Calculated properties

At the HSE06 level, AgCsP2 (C2/m) shows a calculated band gap of 0.7 eV. According to r2SCAN, V5O11 (P-1) has a density of 3.55 g/cm³, an energy above competing phases of 33 meV/atom and a cohesive energy of 5.96 eV/atom. At the r2SCAN level, Li3B4N5 (Cm) shows a formation energy of -1.0 eV per atom. According to r2SCAN+U, CrF3 (Cmcm) has a density of 3.28 g/cm³ and an energy above competing phases of 11 meV/atom. Measurements on CrF3 (rhombohedral, R-3c) find a density of 3.8 g/cm³. At the r2SCAN level, Mn2O5P (C2/c) shows a largest atomic moment of 4.13 μB, a magnetisation of 0.00 T and a lead of parallel spins over the best other order of -56 meV per magnetic atom. At the DD-r2SCANH with spin-orbit coupling level, Au5Ag3S4 (P-1) shows a calculated band gap of 2.0 eV. According to G0W0@r2SCAN, RbGeH3 (P21/m) has a calculated excess of the least direct gap over the band gap by G0W0, before the exciton of 0.23 eV. According to PBE, BaVTe3 (P63/mmc) has a density of 6.02 g/cm³, an energy above competing phases of 96 meV/atom, a cohesive energy of 3.73 eV/atom and a states at Fermi level of 0.54 per eV per atom. At the HSE06 level, Bi2AuBa2Li (P-6m2) shows a density of 7.49 g/cm³ and an energy above competing phases of 2 meV/atom. According to r2SCAN, Ni2Mg5O8 (Immm) has a volume of 10 Å³ per atom. At the PBE level, Lu2O3 (Pmma) shows a volume of 14 Å³ per atom. When Lu2O3 (I213) is measured, the volume is 14.02 Å³/atom (diffraction). According to r2SCAN, PuBa2NaO6 (P2_1/c) has a volume of 16 Å³ per atom. At the r2SCAN level, ThBa3Se7 (Imm2) shows a shear modulus of 20 GPa and a Young's modulus of 52 GPa. At the HSE06 level, SnO2 (Imm2) shows a calculated band gap of 2.2 eV. In the lab, SnO2 (rutile, P42/mnm) shows a band gap of 3.8 eV (powder, UV-vis-NIR diffuse reflectance). According to HSE06, NaN3 (R-3m) has a volume of 15 Å³ per atom. According to r2SCAN, RhEuO3 (Pnma) has a density of 8.48 g/cm³, an energy above competing phases of -55 meV/atom and a cohesive energy of 5.33 eV/atom. According to r2SCAN+rVV10, CuCrSe2 (R3m) has a calculated least direct gap of 0.95 eV. At the r2SCAN+U level, V7O15 (P1) shows a density of 3.14 g/cm³ and an energy above competing phases of 27 meV/atom. According to r2SCAN, ZnGdGe (P6_3/mmc) has a density of 7.94 g/cm³, an energy above competing phases of -87 meV/atom, a cohesive energy of 3.87 eV/atom and a states at Fermi level of 0.19 per eV per atom. According to r2SCAN, NaPt4Si3 (P4/mmm) has a density of 11.44 g/cm³, an energy above competing phases of 14 meV/atom, a cohesive energy of 5.45 eV/atom and a states at Fermi level of 0.30 per eV per atom. At the r2SCAN+rVV10 level, Ru2KSb2 (I4/mmm) shows a volume of 24 Å³ per atom. According to r2SCAN, TlY (P4/mmm) has a largest atomic moment of 0.21 μB, a magnetisation of 0.00 T, a size of the spin polarisation at Fermi level of 0.0 % and a lead of parallel spins over the best other order of -5 meV per magnetic atom. At the r2SCAN+rVV10 level, LiY2CuTe4 (R3m) shows a density of 5.60 g/cm³, an energy above competing phases of 18 meV/atom and a cohesive energy of 4.34 eV/atom. According to r2SCAN linear response, NiAs-type MnSe has a magnon bandwidth by linear response of 71 meV, a Curie-Weiss temperature by linear response of -766 K and a magnon speed by linear response of 32.6 km/s. Experiment gives MnSe (α, Fm-3m) a Curie-Weiss temperature of -361 K (magnetic susceptibility). According to PBE, OsTh5As4 (P4/nmm) has a volume of 27 Å³ per atom. At the a fit to the RPA's screening (on r2SCAN's bands) level, Tl3BSe3 (P2_1/m) shows an inverse range of the screening of 1.15 Å⁻¹. At the r2SCAN0 level, Be3MgKF9 (P-6c2) shows a formation energy of -3.6 eV per atom. At the PBE level, B2 RuTi shows a volume of 15 Å³ per atom. In the lab, RuTi (Pm-3m) shows a volume of 14.42 Å³/atom (diffraction). According to r2SCAN+rVV10, RbAgNi4Se4 (P4/mmm) has a magnetic moment of 0.0 μB per atom. At the r2SCAN level, Lu3O4Cl (Cmcm) shows a density of 8.06 g/cm³, an energy above competing phases of 32 meV/atom and a cohesive energy of 6.81 eV/atom. According to r2SCAN, UFe2B6 (Immm) has a density of 8.65 g/cm³, an energy above competing phases of -17 meV/atom, a cohesive energy of 6.22 eV/atom and a states at Fermi level of 0.53 per eV per atom. According to r2SCAN+U+rVV10, Na2CrCl4 (P21/c) has a volume of 22 Å³ per atom. When Na2CrCl4 (P21/c) is measured, the volume is 22.69 Å³/atom (diffraction).